* SnSi6C (Pm), -2.25% biaxial strain in the (100) plane: HSE06 cell volume per atom 17.8 Å³ per atom
* VMnFeSn (F-43m): HSE06 (remark: doubtful) calculated E_gap 0.90 eV
* yttrium dialuminide (#191), biaxially strained by +2% in the (0001) plane, cell otherwise fixed: PBEsol (remark: doubtful) E_strained − E_unstrained 10.46 meV/atom
* B1 baria: HSE06+BSE n_BSE(589 nm) 2.133 [lab value: refractive index 1.98 (at 589.3 nm, 293 K)]
* Mn2InP2 (#65): PBEsol (remark: not the ground state; without LO-TO splitting) highest-frequency Γ mode without LO–TO splitting 348 cm⁻¹
* Al3Rh3NiPd2Zn3 (#44): optPBE-vdW cell volume per atom 13.8 Å³ per atom
* TiVMo2O6 (#146), biaxially strained by +3.6% in the (0001) plane, cell otherwise fixed: PBEsol (remark: doubtful: it relaxed to a cell whose proportions differ from the given one's by over 8%) lowest ω_opt(Γ) (< 0 if imaginary) 26.81 cm⁻¹
* Ba2ZnCdSn2 (#12): HISS electronic DOS in a window of about ±0.4 eV centered on the Fermi energy 0.190 states/eV per atom
* Sr2SeH2 (I4/mmm): PBEsol bulk modulus B0 44 GPa
* AlB2N3 (#8), external pressure of 16 GPa: HSE06 calculated E_gap 3.87 eV
* La2GaSi3 (#25), at the lattice parameters of Sr2GaSi3: r²SCAN+SOC electronic DOS in a window of about ±0.2 eV centered on the Fermi energy 0.550 states/eV per atom
* Ca4N2ClI (R-3m), +2.4% biaxial strain in the (11-20) plane: LDA cell volume per atom 20.1 Å³ per atom
* BaIrZn3 (I4mm): PBEsol C33 75.88 GPa, C44 23.06 GPa, direction-averaged ωp 3.660 eV, Drude ħω_p (ab-plane component) 3.908 eV, c-axis Drude plasma frequency 3.103 eV, direction-averaged ρλ 17.65 10⁻¹⁶ Ω m²
* Sr2TiRuO6 (Fm-3m): TM net spin moment 0.20 Bohr magnetons per atom
* Ti2TaW3 (P3m1): EAM (force field) (remark: without LO-TO splitting) highest-frequency Γ mode without LO–TO splitting 311 cm⁻¹
* Cu4Zn2Si2Se5S3 (P1), +6.75% shear strain between [001] and [100]: GW (G0W0@HSE06) calculated E_gap 2.14 eV
* ZrTiPbO2 (Cmcm): r2SCAN average distance from Ti to its 4 nearest neighbors 2.085 Å
* Li2RaPbSe4 (I-42m): HSE06 effective mass of electrons 0.43 m_0
* AgMg2GaO4 (#121): r2SCAN lowest ω_opt(Γ) (< 0 if imaginary) 88.45 cm⁻¹
* BaGa5 (#191): r2SCAN heat of formation -0.29 eV atom⁻¹
* Cu2CdSiSe4 (Pmn21), +3% uniaxial strain along [010]: SevenNet-l3i5 (machine-learned potential) E_strained − E_unstrained 3.289 meV/atom, uniaxial stress σ (positive in tension) 1.541 GPa
* Ca2SiGeO6 (#26): r2SCAN effective mass of electrons 0.45 m_0
* Zr2AlC (#160): WC (remark: doubtful: it includes the strain energy of another functional's geometry) heat of formation -0.70 eV atom⁻¹
* Zr2Si3C4Ge (#119): revTPSS (remark: doubtful: it includes the strain energy of another functional's geometry) heat of formation 0.05 eV atom⁻¹
* K3Sc2AlSb3H3 (#146), at the lattice parameters of Rb3Sc2AlSb3H3: HSE06 calculated E_gap 2.19 eV
* InGa4As5 (Imm2): PET-MAD-S 1.6 (machine-learned potential) Debye temperature from elastic constants 301.8 K
* chromium silicon tritelluride (#148), uniaxially strained by +0.8% along [1-100]: LDA maximum local spin moment 3.520 Bohr magnetons [lab value: unstrained CrSiTe3 (rhombohedral van der Waals layered, R-3): ordered moment 2.8 μB (single crystal, for Cr, 2 K, isothermal magnetization)]
* RbAlIn2I6 (R3): r2SCAN cell volume per atom 44.6 Å³ per atom
* SnSiS2Se2 (C2): HSE06 cell volume per atom 28.0 Å³ per atom
* CeSnO4 (P4/mmm): optPBE-vdW cell volume per atom 12.7 Å³ per atom
* La2ZnSi (#38), at the lattice parameters of La2AlSi: BEEF-vdW calculated E_gap 0.00 eV
* titanium monoarsenide (#187): PBEsol electronic DOS in a window of about ±0.2 eV centered on the Fermi energy 0.707 states/eV per atom, ⟨vF⟩ 2.654 10⁵ m/s, spin polarisation in the vicinity of the Fermi level -14.98 %, maximum local spin moment 0.523 Bohr magnetons